Computed values

HSE06+D3 predicts that sulfuryl chloride (Fdd2) has a lattice parameter a of 10.60 Å, a lattice constant b of 15.43 Å, a c of 5.455 Å, a mass density of 2.010 g/cc, an avg. NN distance r_NN of 1.639 Å and a shortest center-to-vertex distance in the O coordination polyhedron of 1.408 Å. HSE06 gives BaLaNiSbO6 (Cm) (under an applied pressure of 8 GPa) a lattice parameter a of 9.674 Å, a lattice constant b of 5.588 Å, a c of 5.639 Å, a mass density of 7.401 g/cc, an avg. NN distance r_NN of 2.074 Å and a shortest center-to-vertex distance in the Sb coordination polyhedron of 1.949 Å. HSE06+D3 predicts that chlorotrifluoromethane (Cmc2_1) (remark: doubtful: two programs disagree under rev-vdW-DF2) has a lattice parameter a of 7.281 Å, a lattice constant b of 9.703 Å and a c of 4.781 Å. r2SCAN predicts that rock-salt mercury telluride (under an applied pressure of 2 GPa) has a lattice parameter a of 6.029 Å, a mass density of 9.950 g/cc, an avg. NN distance r_NN of 3.014 Å, a shortest center-to-vertex distance in the Hg coordination polyhedron of 3.014 Å, a longest center-to-vertex distance in the Hg coordination polyhedron of 3.014 Å and a change in cell volume of -3.346 %. Experimentally, HgTe (phase not stated) at ambient pressure has a density of 8.1 g/cm³ (4 K). r2SCAN gives CuGaF4 (copper gallium fluoride) (P-43m) (under an applied pressure of 4 GPa) (remark: doubtful) a lattice parameter a of 4.351 Å, an avg. NN distance r_NN of 1.817 Å and an average Ga-site bond length (4 nearest neighbors) of 1.783 Å. HSE06 gives potassium tribromide (R-3m) a lattice parameter a of 5.346 Å, a c of 23.34 Å, a mass density of 2.404 g/cc and an avg. NN distance r_NN of 2.743 Å. r2SCAN gives Sn3GeSe4 (R3m) (-0.5% uniaxial strain along [0001]) a lattice parameter a of 8.421 Å, a c of 10.58 Å, a mass density of 5.711 g/cc, an avg. NN distance r_NN of 2.735 Å, a shortest center-to-vertex distance in the Ge coordination polyhedron of 2.613 Å and a longest center-to-vertex distance in the Ge coordination polyhedron of 2.613 Å. r2SCAN gives LuFeSi (lutetium iron silicide) (P4/nmm) a lattice parameter a of 3.992 Å, a c of 6.206 Å, a mass density of 8.693 g/cc and an avg. NN distance r_NN of 2.467 Å. r2SCAN gives La2Pt3Hg3 (Amm2) a lattice parameter a of 4.575 Å, a lattice constant b of 6.166 Å, a c of 13.10 Å, a mass density of 13.16 g/cc and an avg. NN distance r_NN of 2.912 Å. PBEsol predicts that Au4Sn2BiSb (gold tin bismuth antimonide) (I-4m2) has a lattice parameter a of 5.711 Å, a c of 11.37 Å, a mass density of 12.14 g/cc and an avg. NN distance r_NN of 2.806 Å. r2SCAN+rVV10 predicts that carbon dioxide (P4_2/mnm) (under an applied pressure of 2 GPa) (remark: doubtful) has a lattice parameter a of 3.988 Å and a change in cell volume of -11.48 %. r2SCAN predicts that Ga5Al2Sb7 (gallium aluminum antimonide) (I-4m2) has a lattice parameter a of 4.354 Å, a c of 42.95 Å, a mass density of 5.119 g/cc and an avg. NN distance r_NN of 2.662 Å. PBEsol predicts that MnFe3Co2Ni2 intermetallic (Amm2) (under an applied pressure of 15 GPa) has a lattice parameter a of 2.400 Å, a lattice constant b of 9.600 Å, a c of 6.850 Å, a mass density of 9.633 g/cc and an avg. NN distance r_NN of 2.372 Å. r2SCAN predicts that PdAu4 intermetallic (Immm) has a lattice parameter a of 2.944 Å, a lattice constant b of 4.000 Å, a c of 14.41 Å, a mass density of 17.50 g/cc and an avg. NN distance r_NN of 2.839 Å. r2SCAN gives CaAuGa intermetallic (Pnma) a lattice parameter a of 7.307 Å, a lattice constant b of 4.544 Å, a c of 7.673 Å, a mass density of 7.997 g/cc, an avg. NN distance r_NN of 2.786 Å and a shortest center-to-vertex distance in the Ca coordination polyhedron of 3.085 Å. As measured, it has a = 7.282, b = 4.542, c = 7.733 Å (diffraction, on the paper's own axes). PBEsol predicts that Co6PtGe4 (cobalt platinum germanide) (P3m1) (-1.5% (0001) biaxial strain) has a lattice parameter a of 3.890 Å, a c of 10.59 Å, a mass density of 10.04 g/cc, an avg. NN distance r_NN of 2.328 Å, a shortest center-to-vertex distance in the Co coordination polyhedron of 2.249 Å and a longest center-to-vertex distance in the Co coordination polyhedron of 3.101 Å. HSE06 predicts that chalcopyrite CuBSe2 (I-42d) has a lattice parameter a of 5.322 Å, a c of 9.578 Å, a mass density of 5.688 g/cc, an avg. NN distance r_NN of 2.160 Å, a shortest center-to-vertex distance in the Se coordination polyhedron of 2.078 Å and a longest center-to-vertex distance in the Se coordination polyhedron of 2.078 Å. r2SCAN predicts that GaB4As3PSb (P1) has a lattice parameter a of 5.024 Å, a lattice constant b of 6.104 Å, a c of 6.117 Å, a mass density of 5.207 g/cc, an avg. NN distance r_NN of 2.089 Å and a shortest center-to-vertex distance in the Sb coordination polyhedron of 2.276 Å. PBEsol predicts that Sc3O (scandium oxide) (P6_3/mcm) has a lattice parameter a of 5.578 Å, a c of 5.253 Å, a mass density of 3.539 g/cc and an avg. NN distance r_NN of 2.205 Å. r2SCAN gives In7GaSb5As3 (P3m1) a lattice parameter a of 4.476 Å, a c of 29.52 Å, a mass density of 5.535 g/cc, an avg. NN distance r_NN of 2.714 Å, a shortest center-to-vertex distance in the Ga coordination polyhedron of 2.668 Å and a longest center-to-vertex distance in the Ga coordination polyhedron of 2.677 Å. r2SCAN gives Hg3ZnSe4 (mercury zinc selenide) (Amm2) a lattice parameter a of 4.266 Å, a lattice constant b of 8.573 Å, a c of 12.16 Å, a mass density of 7.338 g/cc, an avg. NN distance r_NN of 2.571 Å and a shortest center-to-vertex distance in the Hg coordination polyhedron of 2.644 Å. r2SCAN gives RuCuZn2 intermetallic (P4/mmm) a lattice parameter a of 3.962 Å, a c of 3.302 Å, a mass density of 9.463 g/cc, an avg. NN distance r_NN of 2.579 Å and a minimum nearest-neighbour distance for Ru of 2.579 Å. PBEsol gives Hf5Fe4Cu intermetallic (P4/mmm) a lattice parameter a of 3.094 Å, a c of 15.86 Å, a mass density of 12.90 g/cc and an avg. NN distance r_NN of 2.690 Å. r2SCAN predicts that LaCdIn2Al4 intermetallic (P4/mmm) has a lattice parameter a of 4.794 Å, a c of 8.083 Å, a mass density of 5.264 g/cc, an avg. NN distance r_NN of 2.837 Å, a shortest center-to-vertex distance in the La coordination polyhedron of 3.595 Å and a longest center-to-vertex distance in the La coordination polyhedron of 4.042 Å.